r2SCAN+rVV10 run on rhombohedral Tl5YS4 (#160) finished: V/N = 28 Å³ per atom
PBE run on orthorhombic Fe2B (#58) finished: V/N = 10 Å³ per atom; vs experimental value: Fe2B (I4/mcm): volume = 9.24 Å³/atom (diffraction)